Computed values

r2SCAN run on Ge2Bi2Te5 (Cm) finished: formation energy = -0.10 eV/atom [observed: Ge2Bi2Te5 (P-3m1): formation enthalpy -210 kJ/mol (powder, 298 K, EMF of concentration cells)]
LDA run on PbSnO2 (Cmc2_1, no. 36) finished: volume = 17.0 Å³/atom
PET-OMat-S (machine-learned potential) run on RuNiAl2 (P4/mmm, no. 123) finished: bulk modulus = 171 GPa
PBE run on VSi4C4Sn (Imm2, no. 44) finished: density = 4.128 g/cm³, mean distance to the nearest neighbour = 2.007 Å, lattice constant a = 3.090 Å, lattice constant b = 18.35 Å, lattice constant c = 4.683 Å, mean distance from the V site to its 2 nearest neighbours = 2.585 Å
PBE run on Fe2Co2PdNi (P4/mmm, no. 123) finished: density of states within about 0.2 eV of the Fermi level = 0.893 states/eV per atom, spin polarisation near the Fermi level = -68.45 %, largest spin moment on one atom = 2.781 μB
WC run on fluorite-type PtAl2 (Fm-3m, no. 225) finished: density of states within about 0.2 eV of the Fermi level = 0.392 states/eV per atom, mean Fermi velocity = 9.969 10⁵ m/s
PBE run on Sn4GeSiO8 (P3m1) finished: volume = 16.7 Å³/atom
SevenNet-l3i5 (machine-learned potential) run on ordered Ge0.2Si0.8C (R3m, no. 160), under 2.5 GPa pressure finished: volume = 11.3 Å³/atom
PBE run on TlReS4 (I4_1/amd, no. 141), under 2 GPa pressure finished: hole mass (harmonic mean over directions) = 0.603 m_e
PBEsol run on ordered Na0.5Li0.5CoO2 (Pmm2, no. 25), under uniaxial strain of -1.6% in the [001] direction finished: longest distance from Na to its first shell of neighbours = 2.294 Å, mean transverse strain = 0.303 %
LDA run on CaGa2 (R-3m, no. 166) finished: density of states at the Fermi level = 0.658 states/eV per atom
PET-OMat-S (machine-learned potential) run on MnFe2CoNi8 (Pmm2, no. 25), +0.8% isotropic strain within the (010) plane finished: energy relative to the unstrained cell = 1.000 meV/atom, mean in-plane stress, positive in tension = 1.784 GPa
LDA run on PbSe (Fm-3m), on the lattice of PbS finished: longitudinal speed of sound in a polycrystal = 3.917 km/s, transverse speed of sound in a polycrystal = 2.046 km/s, elastic Debye temperature = 232.5 K [observed: unstrained PbSe (Fm-3m): longitudinal speed of sound 3200 m/s (300 K, ultrasonic pulse-echo), transverse speed of sound 1750 m/s (300 K, ultrasonic pulse-echo), Debye temperature 156 K (0 K)]
r2SCAN run on HgMn6VO12 (P-1) finished: largest spin moment on one atom = 3.870 μB
vdW-DF-cx run on rock-salt HfN (Fm-3m, no. 225) finished: density of states within about 0.2 eV of the Fermi level = 0.298 states/eV per atom, mean Fermi velocity = 11.13 10⁵ m/s
PBEsol run on Sc2Te3, sheet finished: mean distance to the nearest neighbour = 2.849 Å, height between the outermost atoms = 6.828 Å, lattice constant a = 4.074 Å, mean distance from the Sc site to its 6 nearest neighbours = 2.909 Å